Simulation summary

Formula  Space group  System  Theory  Atomic volume [Å³/atom]  expt.
CuBiTeSe  Pmc21  +2% biaxial strain in the (100) plane  PBE  30  -
Ca2RuO4  Cmce  -  MACE-MPA-0 (machine-learned potential)  13  Ca2RuO4 (Pbca): volume = 12.69 Å³/atom (diffraction)
PdCo2NiO4  P2/m  -0.75% biaxial strain in the (100) plane  PBE  10  -
Sr2YSbO6  I4/m  -  MACE-MPA-0 (machine-learned potential)  15  -
InGa4AlP6  P3m1  -  PET-OMAD-S (machine-learned potential)  21  -
ordered Ga0.5Al0.5P  P-4m2  +1.5% uniaxial strain along [100]  GFN1-xTB (tight binding)  22  -
Ga2Al2Sb3As  R3m  +1% biaxial strain in the (11-20) plane  PBE  29  -
CaPb2Zr3O9  Amm2  -  MACE-MPA-0 (machine-learned potential)  15  -
Sr2CaHf3O9  P4/mmm  -  SevenNet-l3i5 (machine-learned potential)  14  -
Cs2AuPBr6  P4/mmm  -  r²SCAN  32  -
ordered Si0.125Ge0.875  P-43m  -  PBEsol  23  -
MnCoGe  P63/mmc  -  PBEsol  12  -
NbTi2Si2Ge  P2/m  -  r²SCAN  16  -
Zr2TiSiO8  I-4  -  PBE  11  -
ordered Ta0.5Nb0.5C  P-6m2  +3% uniaxial strain along [11-20]  PBE  13  -
C15 HfW2  Fd-3m  +3% uniaxial strain along [111]  PBE  19  unstrained HfW2 (Fd-3m): volume = 18.08 Å³/atom (diffraction)